Calculated properties

## B2 RuGa [Pm-3m, #221]
r²SCAN results
volume: 13.5 Å3/atom
observed: volume 13.64 Å³/atom (diffraction)

## Mg<sub>8</sub>Cd<sub>16</sub>TeSe<sub>16</sub>S<sub>7</sub> [Pm, #6]
HSEsol results
volume: 26.4 Å3/atom

## Mg<sub>2</sub>SnSiP<sub>4</sub> [I-4, #82]
HSE results
volume: 22.8 Å3/atom

## Mn3Fe [Pmmm], (110) surface
the study of adsorption in BEEF-vdW (on RPBE's structures) results
standard deviation of the oxygen adsorption energy over the BEEF-vdW ensemble: 0.35 eV

## Co<sub>2</sub>Ni<sub>3</sub> [R-3m, #166]
r²SCAN results
heat of formation: 0.01 eV per atom

## Pd(BF4)F [P4/n]
r2SCAN+rVV10 results
remark: with most of the surface rearranged
elongation of the equilibrium crystal shape: 1.36
equilibrium crystal shape (ECS) flatness: 1
area fraction of the dominant facet family in the Wulff shape: 56 %
mean specific surface energy of the Wulff polyhedron: 0.47 J/m2
energy of formation of a 5 nm nanocrystal: -2.292 eV per atom
degree of sphericity of the equilibrium crystal habit: 0.892

## TiSi29N40 [Pm]
r²SCAN results
modulus of rigidity: 124 GPa
elastic modulus: 320 GPa

## Ni7GeC32O32 [R3]
r2SCAN+rVV10 results
density: 1.94 g/cm3
formation energy ΔE<sub>cp</sub> relative to the most competing phases: 468 meV/atom
cohesive energy of the solid: 5.80 eV per atom

## In12RhV3O28 [P1]
r2SCANh results
remark: the magnetic order is undecided
magnetic moment: 0.05 Bohr magnetons per atom

## Fe2Pd5 [I4/mmm]
r²SCAN results
heat of formation: -0.15 eV per atom

## CoAl<sub>31</sub>Bi<sub>16</sub>Sb<sub>16</sub> [C2, #5]
HSE results
calculated band gap: 0.00 eV

## Mg<sub>2</sub>ZnAs<sub>2</sub> [P3m1, #156]
r2SCAN+rVV10 results
density: 4.44 g/cm3
formation energy ΔE<sub>cp</sub> relative to the most competing phases: 4 meV/atom
cohesive energy of the solid: 2.89 eV per atom

## Sr<sub>4</sub>CaAu<sub>2</sub>O<sub>8</sub> [I4/mmm, #139]
r²SCAN results
volume: 14.6 Å3/atom

## Ti3P-type Ta<sub>3</sub>Ge, (110) surface
RPBE results
H adsorption energy (RPBE): -0.77 eV

## Ba<sub>3</sub>SeO<sub>6</sub> [R-3, #148]
HSE results
calculated band gap: 4.82 eV

## rock-salt ZrC [Fm-3m, #225], (100) surface
r²SCAN results
remark: on (100), O next to Zr, H to C
adsorption energy ΔE<sub>ads</sub> of H<sub>2</sub>O dissociated into neighboring fragments, calculated with r2SCAN: -1.09 eV